Calculated properties

Compound; Space group; Method; Result; experimental value
pyrochlore Mn2In2O7; -; r²SCAN+U; "dE_g/dP 12.5 meV/GPa; calculated volume deformation potential of the band gap aV -2.75 eV; calculated volume deformation potential of the minimum direct band gap -5.17 eV; d ln M/d ln V 0.62; incompressibility K 219 GPa"; bulk modulus = 240 GPa (powder, high-pressure X-ray diffraction)
ScPt2Cu; Pmmm; r²SCAN; "Cu quadrupolar coupling constant CQ (absolute value) 18.0 MHz; highest ν_NQR(Cu) 9.05 MHz"; -
Ca2MnTiO6; I4/m; r²SCAN+U; net magnetization 0.00 Bohr magnetons per atom; -
Nb2Cr; I4/mmm; r²SCAN; "interband ε2 at 0.5 eV 72; interband ε2 at 0.75 eV 41; interband ε2 at 1 eV 33; interband ε2 at 1.25 eV 34; interband ε2 at 1.5 eV 36; interband ε2 at 2 eV 32"; -